First-principles data

palladium ditelluride in Pa3̄, #205 by PET-OMat-S (machine-learned potential) -> volume per atom 25 Å³ per atom [lab value: PdTe2 (P-3m1): volume = 23.90 Å³/atom (113 K, diffraction)]
silicon monophosphide, ultrathin sheet by LDA -> ΔE_f -0.1 eV atom⁻¹
(100)-oriented β-gallia surface, slab thickness = 17.9 Å by LDA -> electron affinity χ 5.2 eV [lab value: electron affinity = 4 eV (single crystal, (100) face, photoemission spectroscopy)]
HfSnSi₂O₈ in I4̄m2, #119, neutral point defect V_O (2-fold site), calculated in a cell of 36 atoms by HSE06@PBE -> theoretical energy gap between occupied and unoccupied states 2.196 eV
WVS₄ in P6̄m2, #187, point defect Ta_W, 1/4 substitution by vdW-DF-C09 (remark: doubtful: it includes the strain energy of another functional's geometry) -> ΔE_sub -0.6 eV
(101)-oriented anti-ThCr2Si2-type Ce₂BiO₂ surface, slab thickness = 7.7 Å by PBE -> work function Φ 2.3 eV
(110)-oriented L10 PdAu surface, slab thickness = 12.0 Å by LDA -> specific surface energy 2.0 J m-2
ZnCdAl₄O₈ in F4̄3m, #216, neutral point defect Cd_Al, calculated in a cell of 28 atoms by PBE+D3(BJ) -> theoretical energy gap between occupied and unoccupied states 0.000 eV
HfZrNbN3 in C2 by PBE -> lattice parameter along the a axis 5.514 Å, b-axis length 9.643 Å, length of lattice vector c 3.191 Å
Co₂GaAl in P4/mmm, #123 by PBEsol -> lattice parameter along the a axis 2.836 Å, length of lattice vector c 5.643 Å, density 7.853 g/cc, average nearest-neighbor distance ⟨d_NN⟩ 2.450 Å, closest atom–atom distance 2.449 Å
(112̄0)-oriented delafossite PtCoO₂ surface, slab thickness = 4.2 Å by PBEsol -> specific surface energy 1.9 J m-2
carbon in R3̄m, #166, ultrathin sheet, 1L by PBEsol -> work function Φ 4.6 eV [lab value: C (monolayer graphene, P63/mmc): work function = 4.62 eV (monolayer, photoemission low kinetic energy cutoff)]